Simulation summary

The (11-20) surface of Zn2STe [R3m] (4.0 Å film) was studied in HSE06@PBE, where its theoretical band gap equals 3.6 eV. Measurements on bulk ZnS0.5Te0.5 (alloy) find a band gap of 2.36 eV. the (11-20) GaAlN2 surface [R3m] (thickness t = 7.8 Å) was studied in HSE06@PBE, where its theoretical band gap equals 3.2 eV. A (100) slab of HfO2 (roughly 12 Å in thickness, outermost O sites occupied by S) was studied in r2SCAN meta-GGA, where its theoretical band gap equals 1.9 eV. A sheet of GeP [C2/m] (3 layers) was studied in HSE06@PBE, where its theoretical band gap equals 1.0 eV. Measurements on bulk GeP (C2/m) find a band gap of 0.9 eV. The (110) surface of LaPtGe [I41md] (4.5 Å film) was studied in r2SCAN+SOC, where its theoretical band gap equals 0.0 eV. In the lab, bulk LaPtGe (I41md) shows a band gap of 0 eV (a metal, no gap). Within r2SCAN meta-GGA, the (11-20) WC-type NbN surface (thickness t = 7.3 Å) is found to have a theoretical band gap of 0.0 eV. Experimentally, bulk NbN (phase not stated) has a band gap of 0 eV (a metal, no gap). the (110) PtAgCuZn surface [Pmm2] (thickness t = 8.9 Å) was studied in optB86b-vdW, where its theoretical band gap equals 0.0 eV. Mg3Zn5S8 [Pm] was studied in DFT-LDA, where its theoretical band gap equals 2.3 eV.